InSiS$_3$ in P$\bar{3}$1m by r2SCAN+D3(BJ) -> V/N 21.7 Å³/atom
NiSr$_3$ in P6$_3$22 by PBEsol -> V/N 38.7 Å³/atom
Ni$_2$YB$_2$ in Fddd, uniaxial strain ε = +2% along [001] by HSE06 -> V/N 12.2 Å³/atom
Hg$_3$PbSTe$_3$ in R3m by SevenNet-0 (machine-learned potential) -> V/N 36.7 Å³/atom
CuCaP in Amm2 by r²SCAN -> V/N 18.5 Å³/atom
zinc-blende BeSe in F-43m by WC -> V/N 16.9 Å³/atom
AsTe in Fm$\bar{3}$m by PBEsol -> V/N 25.0 Å³/atom
K$_2$SeCl$_2$Br$_4$ in I4/m by r2SCAN+D4 -> V/N 29.8 Å³/atom
ZnCu$_2$GeS$_4$ in Ama2, (001) in-plane biaxial strain of -2% by PET-MAD-S 1.6 (machine-learned potential) -> V/N 18.3 Å³/atom
C$_5$H$_4$N$_2$O$_3$Se$_2$ in P$\bar{1}$, P = 2 GPa by HSE06+D3 -> V/N 10.8 Å³/atom
BaCuN in C2/c by PET-OMat-S (machine-learned potential) -> V/N 21.3 Å³/atom; vs observed: volume = 20.67 Å³/atom (diffraction)
C$_{40}$H$_{60}$N$_2$O$_6$ in P$\bar{1}$, P = 4 GPa by rVV10 -> V/N 6.8 Å³/atom; vs observed: C40H60N2O6 (P-1) at ambient pressure: volume = 8.25 Å³/atom (120 K, diffraction)
Cu$_4$Sc$_3$ in I4/mmm, (001) in-plane biaxial strain of -0.8% by r²SCAN -> V/N 16.2 Å³/atom
Sc2Sn in P4/nmm by r²SCAN -> V/N 23.9 Å³/atom
D019 InTi$_3$ by SevenNet-l3i5 (machine-learned potential) -> V/N 18.2 Å³/atom
LiMgFeO3 in Imm2, +0.75% uniaxial strain along [001] by PET-OMat-S (machine-learned potential) -> V/N 9.4 Å³/atom
NiCo$_7$Al$_2$ in P3m1, P = 20 GPa by SevenNet-l3i5 (machine-learned potential) -> V/N 10.7 Å³/atom
MnTeS$_2$ in R$\bar{3}$m by CHGNet 0.3.0 (machine-learned potential) -> V/N 19.3 Å³/atom
Fe$_5$Mn$_2$Ti in I4/mmm, (001) in-plane biaxial strain of +3% by PBEsol (remark: doubtful: it relaxed to a cell whose proportions differ from the given one's by over 8%) -> V/N 11.2 Å³/atom
NaCaLuH6 in P-6 by BEEF-vdW -> V/N 11.1 Å³/atom
Hg$_3$Cd$_3$S$_2$Te$_4$ in Pm by Stillinger-Weber (force field) -> V/N 30.6 Å³/atom
VTiB$_2$ in P2$_1$/c by r²SCAN -> V/N 9.8 Å³/atom
rhombohedral NbKO$_3$ by vdW-DF-cx -> V/N 13.2 Å³/atom; vs observed: NbKO3 (P4mm): volume = 12.98 Å³/atom (diffraction)
NiBa$_2$I in P2$_1$/m by PBEsol -> V/N 36.1 Å³/atom
beta-CuCNS in P6$_3$mc, uniaxial strain ε = -2.4% along [1$\bar{1}$00] by PET-OMat-S (machine-learned potential) -> V/N 17.3 Å³/atom; vs observed: unstrained CuCNS (Pbca): volume = 16.53 Å³/atom (diffraction)
ZrTeClI in R3m by r2SCAN+D3(BJ) -> V/N 30.6 Å³/atom
Pt$_4$SnS$_7$Se$_3$ in P3m1, P = 1.5 GPa by r2SCAN+D3(BJ) -> V/N 19.2 Å³/atom
CrNi2Al in Fm-3m by PET-OMat-S (machine-learned potential) -> V/N 12.0 Å³/atom
Al$_4$IrRh$_3$ in P4/mmm, (110) in-plane biaxial strain of -1% by PBEsol -> V/N 13.0 Å³/atom
La2MnIr3P4 in P-4m2 by r²SCAN -> V/N 16.8 Å³/atom
PdRbCsSi$_2$ in P3m1 by HSE12 -> V/N 43.6 Å³/atom
EuI2 in Pnma by r²SCAN -> V/N 42.3 Å³/atom; vs observed: volume = 41.82 Å³/atom (293 K, diffraction)